AgAlO2 [P63/mmc] by r²SCAN => average volume per atom 11.0 Å3/atom; vs observed: volume 11.09 Å³/atom (diffraction)
Au2ZrTiO5 [R-3m] by r²SCAN+U => average volume per atom 15.3 Å3/atom
Ca2GaSnN3 [Cm] by r²SCAN => average volume per atom 15.6 Å3/atom
ordered Rb0.5Li0.5NO3 [P-421m] by r²SCAN => average volume per atom 19.9 Å3/atom
Cu2Zn3S4 [P3m1], no spin by r²SCAN+rVV10 => average volume per atom 17.8 Å3/atom
La2FeTe4 [P-1] by r²SCAN+rVV10 => average volume per atom 33.7 Å3/atom
BaZnPtTe3 [P2/m] by r²SCAN => average volume per atom 30.2 Å3/atom
CaCoCrWSe6 [P-1] by r²SCAN => average volume per atom 22.6 Å3/atom
NaAl5P4Te2 [I-4m2] by r²SCAN => average volume per atom 23.5 Å3/atom
Mg2Ga2O3 [Pm] by r²SCAN => average volume per atom 11.5 Å3/atom
LaBiPdS5 [Pmmn] by r²SCAN+rVV10 => average volume per atom 21.9 Å3/atom
MnFeO2(OH) [Pnma] by r²SCAN+U+rVV10 => average volume per atom 9.6 Å3/atom